Zn2CdCaO4 (Amm2) (biaxial ε_∥ = -1.5%, (010) plane) was studied in DFT (r2SCAN), where its electron band mass equals 0.25 m_0.
carbon (Fmmm) ([010]–[001] shear strain: +1.5%) was studied in GFN1-xTB (tight binding), where its lowest zone-centre optic mode frequency (negative when imaginary) equals 764.8 cm⁻¹.
GaScN2 (R-3m) (cell parameters taken from ScInN2) was studied in DFT (PBE), where its elastic constant C11 equals 239.2 GPa, its elastic constant C12 equals 57.54 GPa, its elastic constant C13 equals 3.74 GPa, its elastic constant C33 equals 278.0 GPa and its elastic constant C44 equals 15.17 GPa.
Cu5Au3O4 (C2) was studied in DFT (r2SCAN), where its directionally averaged hole effective mass (harmonic mean) equals 0.420 m_0.
Ge2N2O (Cmc21) was studied in DFT (r2SCAN), where its volume equals 13.8 A^3/atom. Experimentally, Ge2N2O (Cmc21) has a volume of 13.68 Å³/atom (diffraction).
Within DFT (PBE), Mn3CuAu2Sn2 (Amm2) (+2% uniaxial strain along [100]) is found to have a net magnetic moment μ of 1.31 μB per atom.
K2Rb2Se3S3 (Cm) was studied in DFT (PBE), where its electron band mass equals 0.53 m_0.
Al2YLaO6 (Imm2) (biaxial ε_∥ = +1%, (001) plane) was studied in DFT (PBE), where its calculated min. direct gap equals 4.249 eV.